Li2TaNbO6 (R-3), at 2 GPa by HSE06@PBE -> calculated smallest direct gap 4.875 eV
SeS (P1, No. 1), P1 site ordering, fraction of unlike pairs = 33% by r2SCAN+D3(BJ) -> calculated smallest direct gap 1.454 eV
cubic perovskite TiSrO3 by r2SCAN meta-GGA -> calculated smallest direct gap 2.733 eV; vs lab value: smallest direct gap 3.75 eV (cubic perovskite)
Sr3HfTi2O9 (P4/mmm) by DFT (PBE) -> calculated smallest direct gap 2.121 eV
Zn4SeS3 (P-43m) by SCAN -> calculated smallest direct gap 2.378 eV
Cd4Te3Se (P-43m, No. 215), +1% biaxial strain parallel to (111) by HSE06 hybrid DFT -> calculated smallest direct gap 0.961 eV
BeBrCl (Pbam, No. 55), -1% [001] uniaxial strain by PBE+D3(BJ) -> calculated smallest direct gap 5.960 eV
Cs2SiP2 (Ibam) by DFT (PBEsol) -> calculated smallest direct gap 1.591 eV
TiPI (P3m1, No. 156), lattice parameters set to ZrPI values by DFT-LDA -> calculated smallest direct gap 0.946 eV
BiNbK2O6 (R3, No. 146) by HSE06@PBE -> calculated smallest direct gap 2.685 eV
calcite-type NaNO3, P = 3 GPa by GLLB-SC -> calculated smallest direct gap 5.811 eV
Al4AsSb3 (P-4m2, No. 115) by DFT (PBE) -> calculated smallest direct gap 0.872 eV
MgSc2S4 (Fd-3m), started as I41/amd by HSE06 hybrid DFT -> calculated smallest direct gap 2.622 eV; vs lab value: band gap 3.0 eV (powder, 300 K, optical)
AlB3As4 (P-43m), -3% biaxial strain in the (001) plane by HSE06 hybrid DFT -> calculated smallest direct gap 1.310 eV
Al3NAs2 (I-4m2, No. 119) by r2SCAN meta-GGA -> calculated smallest direct gap 0.663 eV
hexagonal BN, P = 4.5 GPa by GW (G0W0@PBE) -> calculated smallest direct gap 4.691 eV; vs lab value: BN (hexagonal (layered), P63/mmc): smallest direct gap 6.42 eV (film, 300 K, photocurrent excitation spectroscopy)
PbCaF4 (P4/nmm, No. 129) by PBE+D3(BJ) -> calculated smallest direct gap 4.247 eV
CuNaSe (P4/nmm, No. 129) by PBEsol+D3(BJ) -> calculated smallest direct gap 0.214 eV
MgZnO2 (R-3m), +2% uniaxial strain along [1-100], other dimensions held by mBJ -> calculated smallest direct gap 4.671 eV; vs lab value: MgZnO2 (alloy, P63mc): band gap 4.5 eV (film)
15R-ZnS, P = 9 GPa by BLYP+U -> calculated smallest direct gap 3.292 eV; vs lab value: ZnS (sphalerite, F-43m) at ambient pressure: band gap 3.6 eV
cristobalite-type AlPO4 (I-4, No. 82) by GW (G0W0@PBE) -> calculated smallest direct gap 8.731 eV
NaLiB2F8 (Amm2), +1% biaxial strain in the (010) plane, other dimensions held by HSE06@PBE -> calculated smallest direct gap 10.60 eV
TiHfSi2C4 (P3m1, No. 156), +3% biaxial strain parallel to (0001) by GW (G0W0@PBE) -> calculated smallest direct gap 1.657 eV
scheelite WSrO4 (I4_1/a, No. 88), P = 4 GPa by DFT (PBE) -> calculated smallest direct gap 4.436 eV
Rb3Cl2Br (P-6m2, No. 187), +2.4% [0001] uniaxial strain by GW (G0W0@LDA) -> calculated smallest direct gap 6.662 eV
MgCdZnSe3 (P3m1) by GW (G0W0@PBE) -> calculated smallest direct gap 2.005 eV
Al2PAs (P3m1, No. 156), +1% biaxial strain parallel to (0001) by HSE06@PBE -> calculated smallest direct gap 2.444 eV
cubic TiPbO3 by RPBE -> calculated smallest direct gap 1.659 eV
SnSi2O6 (C222, No. 21), P = 2.5 GPa by HSE06@PBE -> calculated smallest direct gap 5.280 eV
ZrAl2BaO6 (R32, No. 155) by PBE0 -> calculated smallest direct gap 5.330 eV
SnCs4S4 (P-43m, No. 215), +1.5% strain along [110], no Poisson relaxation by HSE06@PBE -> calculated smallest direct gap 3.160 eV
ZrHfO4 (P-4m2, No. 115) by HSE06@PBE -> calculated smallest direct gap 6.346 eV